Simulation summary

Formula  Symmetry  Functional  Remark  Result  lab value
BaHo2NiO5  Immm  r2SCAN+U  without scattering by spins  κL along a at room temperature (BTE, r2SCAN+U) 4.03 W/m-K; r2SCAN+U phonon thermal conductivity in the b direction at room temperature from the Boltzmann transport equation 3.58 W/m-K; r²SCAN+U Boltzmann transport lattice thermal conductivity κ_lat along [001] at room temperature 2.78 W/m-K; largest eigenvalue of κ_lat (r2SCAN+U, phonon BTE, T = 300 K) 4.03 W/m-K; average lattice thermal conductivity of the isotopically pure crystal at room temperature (BTE, r2SCAN+U) 3.47 W/m-K  -
TiV3O8  P1  r2SCAN+U  without scattering by spins  κL along a at room temperature (BTE, r2SCAN+U) 8.15 W/m-K; r2SCAN+U phonon thermal conductivity in the b direction at room temperature from the Boltzmann transport equation 6.74 W/m-K; r²SCAN+U Boltzmann transport lattice thermal conductivity κ_lat along [001] at room temperature 6.26 W/m-K; largest eigenvalue of κ_lat (r2SCAN+U, phonon BTE, T = 300 K) 8.21 W/m-K; average lattice thermal conductivity of the isotopically pure crystal at room temperature (BTE, r2SCAN+U) 7.07 W/m-K  -
NiUO4  Imma  r2SCAN+U  without scattering by spins  κL along a at room temperature (BTE, r2SCAN+U) 7.23 W/m-K; r2SCAN+U phonon thermal conductivity in the b direction at room temperature from the Boltzmann transport equation 7.25 W/m-K; r²SCAN+U Boltzmann transport lattice thermal conductivity κ_lat along [001] at room temperature 5.84 W/m-K; largest eigenvalue of κ_lat (r2SCAN+U, phonon BTE, T = 300 K) 7.25 W/m-K; average lattice thermal conductivity of the isotopically pure crystal at room temperature (BTE, r2SCAN+U) 6.79 W/m-K  -
O3-NaCoO2  R-3m  r2SCAN+U  -  κL along a at room temperature (BTE, r2SCAN+U) 53.02 W/m-K; r2SCAN+U phonon thermal conductivity in the b direction at room temperature from the Boltzmann transport equation 53.02 W/m-K; r²SCAN+U Boltzmann transport lattice thermal conductivity κ_lat along [001] at room temperature 16.11 W/m-K; largest eigenvalue of κ_lat (r2SCAN+U, phonon BTE, T = 300 K) 53.02 W/m-K; thermal-conductivity-weighted median phonon mean free path Λ50 at room temperature (Boltzmann transport, r2SCAN with Hubbard U) 50.6 nm; average lattice thermal conductivity of the isotopically pure crystal at room temperature (BTE, r2SCAN+U) 40.74 W/m-K  thermal conductivity = 37 W/(m K) (in the basal plane, 300 K)
Li5Cu2Fe5O12  C2  r2SCAN+U  without scattering by spins  κL along a at room temperature (BTE, r2SCAN+U) 5.18 W/m-K; r2SCAN+U phonon thermal conductivity in the b direction at room temperature from the Boltzmann transport equation 6.86 W/m-K; r²SCAN+U Boltzmann transport lattice thermal conductivity κ_lat along [001] at room temperature 5.72 W/m-K; largest eigenvalue of κ_lat (r2SCAN+U, phonon BTE, T = 300 K) 6.86 W/m-K; average lattice thermal conductivity of the isotopically pure crystal at room temperature (BTE, r2SCAN+U) 5.88 W/m-K  -
SrMgV(PO4)2  P-1  r2SCAN+U  without scattering by spins  κL along a at room temperature (BTE, r2SCAN+U) 3.03 W/m-K; r2SCAN+U phonon thermal conductivity in the b direction at room temperature from the Boltzmann transport equation 2.25 W/m-K; r²SCAN+U Boltzmann transport lattice thermal conductivity κ_lat along [001] at room temperature 2.43 W/m-K; largest eigenvalue of κ_lat (r2SCAN+U, phonon BTE, T = 300 K) 3.19 W/m-K; average lattice thermal conductivity of the isotopically pure crystal at room temperature (BTE, r2SCAN+U) 2.60 W/m-K  -
Ca2VCl6  C2/m  r2SCAN+U+rVV10  without scattering by spins  κL along a at room temperature (BTE, r2SCAN+U) 2.30 W/m-K; r2SCAN+U phonon thermal conductivity in the b direction at room temperature from the Boltzmann transport equation 5.54 W/m-K; r²SCAN+U Boltzmann transport lattice thermal conductivity κ_lat along [001] at room temperature 2.18 W/m-K; average lattice thermal conductivity of the isotopically pure crystal at room temperature (BTE, r2SCAN+U) 3.53 W/m-K; lattice thermal conductivity along the most conductive direction at room temperature (dispersion-corrected r2SCAN+U) 5.5 W/m-K  -
Ca3Mn2O7  Cmc21  r2SCAN+U  without scattering by spins  κL along a at room temperature (BTE, r2SCAN+U) 4.36 W/m-K; r2SCAN+U phonon thermal conductivity in the b direction at room temperature from the Boltzmann transport equation 4.69 W/m-K; r²SCAN+U Boltzmann transport lattice thermal conductivity κ_lat along [001] at room temperature 4.96 W/m-K; largest eigenvalue of κ_lat (r2SCAN+U, phonon BTE, T = 300 K) 4.96 W/m-K; average lattice thermal conductivity of the isotopically pure crystal at room temperature (BTE, r2SCAN+U) 4.68 W/m-K  -
murdochite-type Ni6MnO8  -  r2SCAN+U  without scattering by spins  κL along a at room temperature (BTE, r2SCAN+U) 16.65 W/m-K; r2SCAN+U phonon thermal conductivity in the b direction at room temperature from the Boltzmann transport equation 16.65 W/m-K; r²SCAN+U Boltzmann transport lattice thermal conductivity κ_lat along [001] at room temperature 16.65 W/m-K; largest eigenvalue of κ_lat (r2SCAN+U, phonon BTE, T = 300 K) 16.65 W/m-K; average lattice thermal conductivity of the isotopically pure crystal at room temperature (BTE, r2SCAN+U) 16.95 W/m-K  -
Zn4CoO5  P3m1  r2SCAN+U  without scattering by spins  κL along a at room temperature (BTE, r2SCAN+U) 41.33 W/m-K; r2SCAN+U phonon thermal conductivity in the b direction at room temperature from the Boltzmann transport equation 41.33 W/m-K; r²SCAN+U Boltzmann transport lattice thermal conductivity κ_lat along [001] at room temperature 36.33 W/m-K; largest eigenvalue of κ_lat (r2SCAN+U, phonon BTE, T = 300 K) 41.33 W/m-K; average lattice thermal conductivity of the isotopically pure crystal at room temperature (BTE, r2SCAN+U) 43.53 W/m-K  -
BaCu(SeO3)2  C2/c  r2SCAN+U  without scattering by spins  κL along a at room temperature (BTE, r2SCAN+U) 1.11 W/m-K; r2SCAN+U phonon thermal conductivity in the b direction at room temperature from the Boltzmann transport equation 1.99 W/m-K; r²SCAN+U Boltzmann transport lattice thermal conductivity κ_lat along [001] at room temperature 1.55 W/m-K; largest eigenvalue of κ_lat (r2SCAN+U, phonon BTE, T = 300 K) 1.99 W/m-K; average lattice thermal conductivity of the isotopically pure crystal at room temperature (BTE, r2SCAN+U) 1.55 W/m-K  -
wolframite-type NiMoO4  P2/c  r2SCAN+U  without scattering by spins  κL along a at room temperature (BTE, r2SCAN+U) 7.49 W/m-K; r2SCAN+U phonon thermal conductivity in the b direction at room temperature from the Boltzmann transport equation 6.18 W/m-K; r²SCAN+U Boltzmann transport lattice thermal conductivity κ_lat along [001] at room temperature 11.78 W/m-K; largest eigenvalue of κ_lat (r2SCAN+U, phonon BTE, T = 300 K) 11.78 W/m-K; average lattice thermal conductivity of the isotopically pure crystal at room temperature (BTE, r2SCAN+U) 8.63 W/m-K  -
CaCoTi(PO4)3  R3c  r2SCAN+U  without scattering by spins  κL along a at room temperature (BTE, r2SCAN+U) 1.95 W/m-K; r2SCAN+U phonon thermal conductivity in the b direction at room temperature from the Boltzmann transport equation 1.95 W/m-K; r²SCAN+U Boltzmann transport lattice thermal conductivity κ_lat along [001] at room temperature 1.89 W/m-K; largest eigenvalue of κ_lat (r2SCAN+U, phonon BTE, T = 300 K) 1.95 W/m-K; average lattice thermal conductivity of the isotopically pure crystal at room temperature (BTE, r2SCAN+U) 1.93 W/m-K  -
NiAu2GeO4  P2/m  r2SCAN+U  without scattering by spins  κL along a at room temperature (BTE, r2SCAN+U) 14.72 W/m-K; r2SCAN+U phonon thermal conductivity in the b direction at room temperature from the Boltzmann transport equation 18.87 W/m-K; r²SCAN+U Boltzmann transport lattice thermal conductivity κ_lat along [001] at room temperature 22.94 W/m-K; largest eigenvalue of κ_lat (r2SCAN+U, phonon BTE, T = 300 K) 23.90 W/m-K; average lattice thermal conductivity of the isotopically pure crystal at room temperature (BTE, r2SCAN+U) 19.45 W/m-K  -
Li5NiMn2O8  C2/m  r2SCAN+U  without scattering by spins  κL along a at room temperature (BTE, r2SCAN+U) 4.69 W/m-K; r2SCAN+U phonon thermal conductivity in the b direction at room temperature from the Boltzmann transport equation 5.63 W/m-K; r²SCAN+U Boltzmann transport lattice thermal conductivity κ_lat along [001] at room temperature 3.94 W/m-K; largest eigenvalue of κ_lat (r2SCAN+U, phonon BTE, T = 300 K) 5.63 W/m-K; average lattice thermal conductivity of the isotopically pure crystal at room temperature (BTE, r2SCAN+U) 4.61 W/m-K  -
Ba2V2Te2O11  P21/m  r2SCAN+U  -  κL along a at room temperature (BTE, r2SCAN+U) 0.75 W/m-K; r2SCAN+U phonon thermal conductivity in the b direction at room temperature from the Boltzmann transport equation 1.07 W/m-K; r²SCAN+U Boltzmann transport lattice thermal conductivity κ_lat along [001] at room temperature 0.91 W/m-K; largest eigenvalue of κ_lat (r2SCAN+U, phonon BTE, T = 300 K) 1.07 W/m-K; thermal-conductivity-weighted median phonon mean free path Λ50 at room temperature (Boltzmann transport, r2SCAN with Hubbard U) 9.3 nm; average lattice thermal conductivity of the isotopically pure crystal at room temperature (BTE, r2SCAN+U) 0.91 W/m-K  -
Ni4Nb2O9  P-3c1  r2SCAN+U  without scattering by spins  κL along a at room temperature (BTE, r2SCAN+U) 7.15 W/m-K; r2SCAN+U phonon thermal conductivity in the b direction at room temperature from the Boltzmann transport equation 7.15 W/m-K; r²SCAN+U Boltzmann transport lattice thermal conductivity κ_lat along [001] at room temperature 6.56 W/m-K; largest eigenvalue of κ_lat (r2SCAN+U, phonon BTE, T = 300 K) 7.15 W/m-K; average lattice thermal conductivity of the isotopically pure crystal at room temperature (BTE, r2SCAN+U) 7.05 W/m-K  -
Zn2Ni3O8  C2/m  r2SCAN+U  -  κL along a at room temperature (BTE, r2SCAN+U) 13.29 W/m-K; r2SCAN+U phonon thermal conductivity in the b direction at room temperature from the Boltzmann transport equation 17.44 W/m-K; r²SCAN+U Boltzmann transport lattice thermal conductivity κ_lat along [001] at room temperature 22.23 W/m-K; largest eigenvalue of κ_lat (r2SCAN+U, phonon BTE, T = 300 K) 22.23 W/m-K; thermal-conductivity-weighted median phonon mean free path Λ50 at room temperature (Boltzmann transport, r2SCAN with Hubbard U) 94.6 nm; average lattice thermal conductivity of the isotopically pure crystal at room temperature (BTE, r2SCAN+U) 17.85 W/m-K  -
Y5Mo2O12  C2  r2SCAN+U  without scattering by spins  κL along a at room temperature (BTE, r2SCAN+U) 2.23 W/m-K; r2SCAN+U phonon thermal conductivity in the b direction at room temperature from the Boltzmann transport equation 1.74 W/m-K; r²SCAN+U Boltzmann transport lattice thermal conductivity κ_lat along [001] at room temperature 1.92 W/m-K; largest eigenvalue of κ_lat (r2SCAN+U, phonon BTE, T = 300 K) 2.23 W/m-K; average lattice thermal conductivity of the isotopically pure crystal at room temperature (BTE, r2SCAN+U) 1.96 W/m-K  -
CrHf2O6  P-1  r2SCAN+U  without scattering by spins  κL along a at room temperature (BTE, r2SCAN+U) 14.85 W/m-K; r2SCAN+U phonon thermal conductivity in the b direction at room temperature from the Boltzmann transport equation 11.27 W/m-K; r²SCAN+U Boltzmann transport lattice thermal conductivity κ_lat along [001] at room temperature 11.40 W/m-K; largest eigenvalue of κ_lat (r2SCAN+U, phonon BTE, T = 300 K) 15.10 W/m-K; average lattice thermal conductivity of the isotopically pure crystal at room temperature (BTE, r2SCAN+U) 12.28 W/m-K  -
La3CuO6  P2/m  r2SCAN+U  -  κL along a at room temperature (BTE, r2SCAN+U) 6.40 W/m-K; r2SCAN+U phonon thermal conductivity in the b direction at room temperature from the Boltzmann transport equation 6.22 W/m-K; r²SCAN+U Boltzmann transport lattice thermal conductivity κ_lat along [001] at room temperature 5.53 W/m-K; largest eigenvalue of κ_lat (r2SCAN+U, phonon BTE, T = 300 K) 6.46 W/m-K; thermal-conductivity-weighted median phonon mean free path Λ50 at room temperature (Boltzmann transport, r2SCAN with Hubbard U) 33.8 nm; average lattice thermal conductivity of the isotopically pure crystal at room temperature (BTE, r2SCAN+U) 6.00 W/m-K  -
FeSbO4 (iron antimonate)  Cmmm  r2SCAN+U  without scattering by spins  κL along a at room temperature (BTE, r2SCAN+U) 27.38 W/m-K; r2SCAN+U phonon thermal conductivity in the b direction at room temperature from the Boltzmann transport equation 18.63 W/m-K; r²SCAN+U Boltzmann transport lattice thermal conductivity κ_lat along [001] at room temperature 42.26 W/m-K; largest eigenvalue of κ_lat (r2SCAN+U, phonon BTE, T = 300 K) 42.26 W/m-K; average lattice thermal conductivity of the isotopically pure crystal at room temperature (BTE, r2SCAN+U) 29.64 W/m-K  -
MgFeTi4O10  Amm2  r2SCAN+U  without scattering by spins  κL along a at room temperature (BTE, r2SCAN+U) 6.80 W/m-K; r2SCAN+U phonon thermal conductivity in the b direction at room temperature from the Boltzmann transport equation 8.20 W/m-K; r²SCAN+U Boltzmann transport lattice thermal conductivity κ_lat along [001] at room temperature 7.81 W/m-K; largest eigenvalue of κ_lat (r2SCAN+U, phonon BTE, T = 300 K) 8.20 W/m-K; average lattice thermal conductivity of the isotopically pure crystal at room temperature (BTE, r2SCAN+U) 7.62 W/m-K  -
Ba3Fe2TiO8  Ama2  r2SCAN+U  without scattering by spins  κL along a at room temperature (BTE, r2SCAN+U) 2.24 W/m-K; r2SCAN+U phonon thermal conductivity in the b direction at room temperature from the Boltzmann transport equation 2.95 W/m-K; r²SCAN+U Boltzmann transport lattice thermal conductivity κ_lat along [001] at room temperature 2.75 W/m-K; largest eigenvalue of κ_lat (r2SCAN+U, phonon BTE, T = 300 K) 2.95 W/m-K; average lattice thermal conductivity of the isotopically pure crystal at room temperature (BTE, r2SCAN+U) 2.65 W/m-K  -